DFT results

PBEsol gives orthorhombic CaMn2NAs (space group Cmcm, orthorhombic) (remark: not the ground state) a bulk modulus K of 150 GPa.
PBEsol predicts that Ba2CdO3 (space group P-3m1) has a bulk modulus K of 91 GPa.
PBEsol predicts that SrAg2S2 (space group P-3m1) has a bulk modulus K of 66 GPa.
PBEsol gives tetragonal BaMgAl3 (space group I-4m2, tetragonal) a bulk modulus K of 49 GPa.
r2SCAN gives orthorhombic SnHfSi2O8 (space group Cmmm, orthorhombic) a bulk modulus K of 265 GPa.
MACE-MPA-0 (machine-learned potential) gives tetragonal TiNb2Fe2Pd (space group I4mm, tetragonal) a bulk modulus K of 168 GPa.
PBEsol predicts that YHfNi (space group P4/nmm) has a bulk modulus K of 93 GPa.
PBEsol predicts that hexagonal Ti4AsN2S (space group P-6m2, hexagonal) has a bulk modulus K of 198 GPa.
MACE-MPA-0 (machine-learned potential) predicts that Na2HgSiS3Te (space group Cm) has a bulk modulus K of 15 GPa.
MACE-MPA-0 (machine-learned potential) gives monoclinic LiCdInSe3 (space group Cm, monoclinic) a bulk modulus K of 32 GPa.
GFN1-xTB (tight binding) predicts that Ga2AlBAs4 (space group R3m) has a bulk modulus K of 75 GPa.
PBEsol gives rhombohedral YCd2AsO6 (space group R3, rhombohedral) a bulk modulus K of 158 GPa.
PBEsol predicts that tetragonal Sn3PbS8 (space group P422, tetragonal) has a bulk modulus K of 60 GPa.
PBEsol gives Ga3NP2 (space group Imm2) a bulk modulus K of 105 GPa.
PBEsol gives trigonal RbLiZnF6 (space group P312, trigonal) a bulk modulus K of 27 GPa.
EAM (force field) predicts that cubic TiFe4Au (space group F-43m, cubic) has a bulk modulus K of 191 GPa.
PBEsol gives monoclinic In3GaAlAs2Sb3 (space group Cm, monoclinic) a bulk modulus K of 51 GPa.
PET-OMat-S (machine-learned potential) predicts that trigonal RbNaZn2P2 (space group P-3m1, trigonal) has a bulk modulus K of 39 GPa.
PBEsol predicts that rhombohedral barium titanate (10 GPa) has a bulk modulus K of 224 GPa. In experiments on BaTiO3 (rhombohedral perovskite, R3m), the bulk modulus is 124 GPa (175 K, high-pressure neutron powder diffraction).
PBEsol gives rhombohedral Al7As6Sb (space group R3m, rhombohedral) a bulk modulus K of 69 GPa.
PET-OMAD-S+D3(BJ) (machine-learned potential) gives HgGaAlTe2Se2 (space group C2) a bulk modulus K of 39 GPa.
N12 predicts that tetragonal YCuOSe (space group P4/nmm, tetragonal) has a bulk modulus K of 86 GPa.
MACE-MPA-0 (machine-learned potential) predicts that hexagonal Ba2Ag2SnAs (space group P-6m2, hexagonal) has a bulk modulus K of 33 GPa.
MACE-MPA-0 (machine-learned potential) gives rhombohedral Pd2PtTe3Se3 (space group R3, rhombohedral) a bulk modulus K of 52 GPa.
PBEsol predicts that CsLaLuF7 (space group Amm2) has a bulk modulus K of 54 GPa.
PBEsol predicts that orthorhombic InAlB2N4 (space group Pmm2, orthorhombic) has a bulk modulus K of 240 GPa.
SevenNet-l3i5 (machine-learned potential) gives monoclinic CsAgAlF6 (space group C2, monoclinic) (remark: doubtful) a bulk modulus K of 31 GPa.
HSE06 predicts that IrRhAl4 (space group C2/m) has a bulk modulus K of 186 GPa.
PBEsol gives monoclinic Na4AuBr2Cl (space group P2/m, monoclinic) a bulk modulus K of 22 GPa.
PBEsol gives monoclinic Pb2Sn3HgTe6 (space group Cm, monoclinic) a bulk modulus K of 47 GPa.
PBEsol predicts that monoclinic Pb6S2TeSe3 (space group Cm, monoclinic) has a bulk modulus K of 54 GPa.
PBEsol gives LuHOSe (space group P21/m) a bulk modulus K of 71 GPa.